Simulation summary

Q: What does DFT-HSE06 give for TaW17MoS35 (Cm)?
A: The computed band gap is 1.0 eV.

Q: What does r²SCAN+U give for W₁₂CuY₁₁O₄₈ (#12)?
A: The computed band gap is 0.6 eV.

Q: What does DFT-r2SCAN give for Ag2As2O7 (Fd-3m)?
A: The computed band gap is 0.0 eV.

Task: estimate the DFT-HSE06 result for gadolinium titanium tantalate (#30).
Answer: computed band gap 5.2 eV

Q: What does DFT-HSE06 give for In₂Ga₂O₁₁As₂ (#150)?
A: The computed band gap is 2.7 eV.

Q: What does DFT-HSE06 give for Be₃Cd₂Se₄S (#1)?
A: The computed band gap is 3.3 eV.

Q: What does DFT-HSE06 give for GaBiO₃ (#54)?
A: The computed band gap is 3.1 eV.

Task: estimate the DFT-HSE06 result for ZnCuLiTe₂ (#115) (nonmagnetic calculation).
Answer: computed band gap 0.3 eV

Task: estimate the DFT-HSE06 result for YLi₃N₂ (#206).
Answer: computed band gap 3.0 eV

Q: What does G0W0 with spin-orbit coupling give for Sb8O9 (R3m)?
A: The computed band gap is 3.0 eV.

Q: What does DFT-HSE06 give for Cu₂ThP₂ (#164)?
A: The computed band gap is 0.4 eV.

Task: estimate the DFT-HSE06 result for Ba2(PO4)I (Pbcm).
Answer: computed band gap 5.3 eV

Task: estimate the DFT-HSE06 result for CaSrNaSiO₄F (#46).
Answer: computed band gap 6.6 eV

Task: estimate the DFT-HSE06 result for titanium orthosilicate (#216).
Answer: computed band gap 5.9 eV

Q: What does DFT-HSE06 give for SmSn2O3Cl (P4/nmm) (remark: 4f levels left out)?
A: The computed band gap is 1.6 eV.

Experimentally, TeO2 (Pbca) has an optical gap of 3.7 eV (optical absorption).
Task: estimate the r²SCAN+rVV10 result for β-tellurium dioxide.
Answer: computed band gap 2.6 eV

Q: What does DFT-HSE06 give for AlSr₂HF₆ (#62)?
A: The computed band gap is 6.1 eV.

Q: What does HSE06+D3 give for GeSi₁₁C₁₂ (#156)?
A: The computed band gap is 3.1 eV.

Task: estimate the G0W0 with spin-orbit coupling result for As₂S₉ (#155).
Answer: computed band gap 4.0 eV

Q: What does DFT-HSE06 give for Ga₂CdSiAs₄ (#121)?
A: The computed band gap is 1.3 eV.

Experiment gives Zr2N2S (P63/mmc) an optical gap of 2.9 eV (film, nanostructure, 99 nm, ellipsometry).
Task: estimate the DFT-HSE06 result for β-Zr₂N₂S.
Answer: computed band gap 1.4 eV

Q: What does DFT-HSE06 give for H₆SiC₂P₂O₆ (#173)?
A: The computed band gap is 6.8 eV.

Q: What does DFT-r2SCAN give for Pt₂Co₃La (#191)?
A: The computed band gap is 0.0 eV.

Q: What does DFT-r2SCAN give for YSc4N5 (R-3m)?
A: The computed band gap is 0.3 eV.

Task: estimate the DFT-HSE06 result for Mg₄KSbTe₃ (#164).
Answer: computed band gap 1.8 eV

Q: What does DFT-r2SCAN give for ZnCdGe₂P₄ (#82)?
A: The computed band gap is 1.4 eV.

Q: What does DFT-HSE06 give for NaAlThO4 (Pnma)?
A: The computed band gap is 5.2 eV.

Task: estimate the DFT-HSE06 result for Cu₂SrO₄ (#88).
Answer: computed band gap 2.3 eV

Task: estimate the DFT-HSE06 result for Al₅As₃SeS₂ (#26).
Answer: computed band gap 3.1 eV

Q: What does DFT-HSE06 give for Cd3B4O9 (Cmm2)?
A: The computed band gap is 4.3 eV.

Task: estimate the DFT-r2SCAN result for RuLiO₃ (#15).
Answer: computed band gap 1.0 eV

Q: What does DFT-HSE06 give for Nb₂MnCo₂NiO₉ (#147)?
A: The computed band gap is 2.9 eV.